[MS0] Cd3AlGa2Bi3Te3 in Cc: theoretical energy gap = 0.0 eV
[LDA] orthorhombic Ca3SiO in Imma, (010) biaxial strain, ε = -3%: theoretical energy gap = 0.0 eV; vs lab value: unstrained Ca3SiO (Imma): band gap 0.87 eV (powder, diffuse reflectance)